Calculated properties

At the PET-OMat-S+D3(BJ) (machine-learned potential) level, Cd4PTe2Br in Pmm2, No. 25 (uniaxial strain ε = +1.6% along [100]) shows an energy relative to the unstrained cell of 1.016 meV/atom and a uniaxial stress, positive in tension of 0.629 GPa.
At the BLYP level, Pb2TiSnO6 in P4/mmm shows a hole mass (harmonic mean over directions) of 0.510 m_e.
According to PBE+U, Ba5Fe2V3O14 in P-3m1, No. 164 has a formation energy of -2.7 eV per atom.
According to DFT-PBEsol, GeSiCSn in P3m1, No. 156 has a formation energy of 0.5 eV per atom.
According to PET-MAD-S 1.6 (machine-learned potential), W2CuAl5 in P4/mmm (+1.6% biaxial strain in the (110) plane, other dimensions held) has an energy relative to the unstrained cell of 8.973 meV/atom and a mean in-plane stress, positive in tension of 6.070 GPa.
According to DFT-PBEsol, PdAuSn4Sb4 in C222, No. 21 (+2.4% strain along [010], no Poisson relaxation) has a uniaxial stress, positive in tension of 2.205 GPa.
At the PET-OMat-S (machine-learned potential) level, FeHf2NbO8 in Cmm2, No. 35 shows a shear modulus (Hill average) of 90.63 GPa, a Young's modulus (Hill average) of 235.5 GPa, a Poisson's ratio (Hill average) of 0.299, a longitudinal speed of sound in a polycrystal of 6.625 km/s, a transverse speed of sound in a polycrystal of 3.547 km/s and an elastic Debye temperature of 512.7 K.
According to DFT-PBE, HoNi4B in P6/mmm, No. 191 has a volume of 12 Å³ per atom. In the lab, it shows a volume of 12.37 Å³/atom (300 K, diffraction).
At the DFT-r2SCAN level, rocksalt chromium nitride (remark: not the ground state) shows a magnetic moment of 1.4 μB per atom.
At the DFT-r2SCAN level, CdMnTe2 in Cmmm, No. 65 (biaxially strained by +2% in the (100) plane) shows a magnetic moment of 0.0 μB per atom.
At the HSE06@PBE level, In2Al3NP4 in Cm, No. 8 shows a calculated band gap of 1.4 eV.
According to RPBE, GeSnPSb in R3m (remark: doubtful: it includes the strain energy of another functional's geometry) has a formation energy of 0.2 eV per atom.
At the DFT-PBE level, wurtzite magnesium telluride (biaxially strained by -1% in the (0001) plane) shows a lowest optical phonon at the zone centre (negative if imaginary) of 38.46 cm⁻¹, a mean electronic relative permittivity of 5.547, a long-wavelength refractive index (mean over directions) of 2.355 and a birefringence (extraordinary less ordinary index) of 0.027.
According to EAM (force field), ordered W0.125Mo0.875 in P2/m, No. 10 (biaxially strained by +0.8% in the (100) plane) has an energy relative to the unstrained cell of 2.818 meV/atom and a mean in-plane stress, positive in tension of 3.583 GPa.
At the EAM (force field) level, CoPd3 in P4/mmm, No. 123 (external pressure of 4 GPa) shows a volume of 14 Å³ per atom.
According to r²SCAN+D3(BJ), CsSnIBr2 perovskite in P4/mmm, No. 123 (uniaxial strain ε = +2% along [110]) has a calculated smallest direct gap of 0.518 eV. In the lab, unstrained CsSnIBr2 (alloy, Pm-3m) shows a band gap of 1.65 eV (optical absorption onset).
According to DFT-PBEsol, CSi7 in P-4m2, No. 115 has a density of states within about 0.2 eV of the Fermi level of 0.059 states/eV per atom, a shear modulus (Hill average) of 65.60 GPa, a Young's modulus (Hill average) of 163.7 GPa, an elastic constant C11 of 191.3 GPa, an elastic constant C12 of 57.10 GPa and an elastic constant C13 of 72.98 GPa.
At the DFT-PBE level, TiGe3O8 in C2/m, No. 12 shows an electron effective mass of 1.15 electron masses.
According to DFT-PBEsol, Bi2RuFeO6 in R3, No. 146 has a density of states within about 0.2 eV of the Fermi level of 0.674 states/eV per atom, a spin polarisation near the Fermi level of 21.77 % and a largest spin moment on one atom of 3.598 μB.
At the DFT-r2SCAN level, LuMn2Sb2 in P-3m1, No. 164 (remark: doubtful: it includes the strain energy of another functional's geometry) shows a formation energy of -0.5 eV per atom.
At the PBE+D3(BJ) level, MoTaSTe3 in P3m1, No. 156 shows a density of states within about 0.2 eV of the Fermi level of 0.622 states/eV per atom.
According to DFT-PBEsol, HfVS4 in P-4m2, No. 115 has a magnetic moment of 0.2 μB per atom.
At the PET-MAD-S 1.6 (machine-learned potential) level, B1 silicon carbide shows an energy relative to the P63mc structure of 795.8 meV/atom.
According to HSE06@PBE, lead metagermanate (PbGeO3) in R32, No. 155 has a calculated smallest direct gap of 2.022 eV.
At the DFT-PBEsol level, lanthanum yttrium oxide (LaYO3) in P3m1, No. 156 (uniaxial strain ε = +1% along [11-20]) shows a lowest optical phonon at the zone centre (negative if imaginary) of 119.4 cm⁻¹, a mean electronic relative permittivity of 4.709 and a long-wavelength refractive index (mean over directions) of 2.170.
According to PET-OMat-S (machine-learned potential), ordered Hg0.2Zn0.8Te in I-4, No. 82 has a volume of 31 Å³ per atom.
According to PBE+D3, a 2D slab of tellurium monoiodide (TeI) (biaxial strain ε_∥ = +1.5%) has an ionization energy of 5.1 eV.
At the PET-OMat-S+D3(BJ) (machine-learned potential) level, chromium(II) iodide (CrI2) in P21, No. 4 (biaxially strained by +1.5% in the (010) plane) shows an energy relative to the unstrained cell of 2.484 meV/atom and a mean in-plane stress, positive in tension of 0.827 GPa.
At the DFT-PBE level, YbReMnSb2 in P3m1 (at 2 GPa) shows a volume of 22 Å³ per atom.
According to optB88-vdW, L12 yttrium trialuminide has an elastic constant C44 of 54.85 GPa, a Poisson's ratio (Hill average) of 0.193, a longitudinal speed of sound in a polycrystal of 6.327 km/s, a transverse speed of sound in a polycrystal of 3.904 km/s and an elastic Debye temperature of 477.0 K.
At the DFT-PBEsol level, Cu2SiO4 in Fd-3m, No. 227 shows a formation energy of -1.4 eV per atom.
At the DFT-PBE level, BaNCTeCl in P21/m shows an elastic Debye temperature of 160.3 K.